Calculated properties

With r2SCAN+rVV10, we obtain for TiHf2S2Se4 (P3m1, no. 156) (P = 0.5 GPa) a compression modulus of 41 GPa. With r²SCAN, we obtain for La9Co2NiBi3 (P-3m1, no. 164) (ε_[1-100] = -2.4%, uniaxial) a cell parameter a of 7.455 angstrom, a c of 9.321 angstrom, a mass per unit volume of 7.463 g/cc, an average nearest-neighbor distance of 2.843 angstrom, a minimum first-shell distance around Co of 2.493 angstrom and a distance from cobalt to the furthest atom in its first coordination sphere of 2.702 angstrom. Calculations on GaAs5Se6Te3 (P3m1) with HSE06+D3(BJ) yield a theoretical bandgap energy of 0.49 eV. With HSE06+D3, we obtain for kawazulite (Bi2Te2Se) a theoretical E_g (direct) of 0.645 eV. Measurements on Bi2Te2Se (R-3m) find a band gap of 0.3 eV. With HSE, we obtain for chalcopyrite AgAlSe2 an E_f of -0.78 eV per atom. With r2SCAN+rVV10, we obtain for Sr2CoGe (R3m, no. 160) a density of states N(E) averaged over approximately E_F ± 0.2 eV of 0.994 states/eV per atom. With GGA-PBEsol, we obtain for Au7AgCuSn3 (Imm2, no. 44) (ε_[010] = -1.2%, uniaxial) a density of states N(E) averaged over approximately E_F ± 0.4 eV of 0.312 states/eV per atom, a strain energy per atom of 0.469 meV atom⁻¹ and a stress along the uniaxial loading direction (positive for tension) of -0.677 GPa. With EAM (force field), we obtain for WMo8 (I4/mmm, no. 139) a single-crystal elastic constant C44 of 117.6 GPa, a Poisson's ratio (Voigt–Reuss–Hill average) of 0.300, a v_L (polycrystal) of 6.296 km s⁻¹, a transverse wave speed c_T in a polycrystalline solid of 3.367 km s⁻¹ and a Debye temperature Θ_D from the average sound velocity of 447.3 K. With GGA-PBEsol, we obtain for CuCo5 (Cmmm) a min. optical phonon freq. at Γ (imag. as negative) of 172.3 cm⁻¹. With SevenNet-l3i5 (machine-learned potential), we obtain for Cu4Co8Sn3Si (R-3m, no. 166) (remark: without LO-TO splitting) a highest Γ-point phonon frequency of 358 cm⁻¹. With OFR2, we obtain for UZr2O6 (C2/m, no. 12) a magnetic moment per atom of 0.22 μB per atom. With rev-vdW-DF2, we obtain for VPt2S6 (P-3m1, no. 164) (P = 4 GPa) a cell parameter a of 3.482 angstrom, a c of 14.43 angstrom, a mass per unit volume of 6.943 g/cc, an average nearest-neighbor distance of 2.382 angstrom, a minimum first-shell distance around Pt of 2.370 angstrom and a distance from platinum to the furthest atom in its first coordination sphere of 2.377 angstrom. Calculations on C18H10F3NO6S4 (P-1) with rVV10 yield a theoretical bandgap energy of 0.94 eV. Calculations on InGa6N4As3 (R3m) (+0.5% biaxial strain in the (0001) plane) with r²SCAN yield a cell parameter a of 3.600 angstrom, a c of 62.28 angstrom, a mass per unit volume of 5.801 g/cc, an average nearest-neighbor distance of 2.072 angstrom, a minimum first-shell distance around As of 2.332 angstrom and a distance from arsenic to the furthest atom in its first coordination sphere of 2.625 angstrom. Calculations on MoRu2Ni (P4/mmm, no. 123) with HSE yield a theoretical bandgap energy of 0.00 eV. With GGA-PBEsol, we obtain for ordered Zr0.5Ti0.5O2 (I41md, no. 109) (P = 6 GPa) a min. optical phonon freq. at Γ (imag. as negative) of 58.37 cm⁻¹, an average high-frequency dielectric constant of 6.395, a long-wavelength index of refraction (isotropic average) of 2.529 and an optical birefringence (extraordinary minus ordinary) of 0.155. Experiment gives Zr0.5Ti0.5O2 (Pbcn) a refractive index of 2.2 (film, at 500 nm). Calculations on Li2Ba2AsBi (P-6m2, no. 187) (in the Li2Ba2SbBi lattice) with GGA-PBEsol yield a harmonic average of the effective mass of holes over crystal directions of 0.186 mₑ. With MN15-L, we obtain for Ni3Sn (P63/mmc, no. 194) (ε_[0001] = +2%, uniaxial) a density of states N(E) averaged over approximately E_F ± 0.2 eV of 0.556 states/eV per atom. Calculations on AuCu2Li (I-4m2, no. 119) (biaxially strained by +0.8% in the (110) plane) with GGA-PBEsol yield an average volume per atom of 13.3 Å³/atom. Calculations on C7H10Se5 (P1, no. 1) with rVV10 yield a harmonic average of the effective mass of holes over crystal directions of 1.747 mₑ, an arithmetic mean of the Voigt and Reuss shear moduli of 5.24 GPa, a Young's modulus (Voigt–Reuss–Hill average) of 13.90 GPa and a Poisson's ratio (Voigt–Reuss–Hill average) of 0.327. With BEEF-vdW, we obtain for In6AlSb7 (R3m, no. 160) an average volume per atom of 36.4 Å³/atom. Calculations on Fe (Fm-3m) (+0.5% uniaxial strain along [111]) with DFT-LDA yield a theoretical bandgap energy of 0.00 eV. As measured, unstrained Fe (Im-3m) has a band gap of 0 eV (a metal, no gap). Calculations on C14H10Br4FeS9 (P-1) with rVV10+SOC yield a highest spin moment of any atom of 3.625 μ_B and a largest magnitude of the atomic orbital moment μ_L of 0.072 μ_B. With MS0, we obtain for fergusonite LaNbO4 (C2/c, no. 15) a theoretical bandgap energy of 4.39 eV. In the lab, it shows a band gap of 4.35 eV (monoclinic fergusonite, powder, UV-vis diffuse reflectance).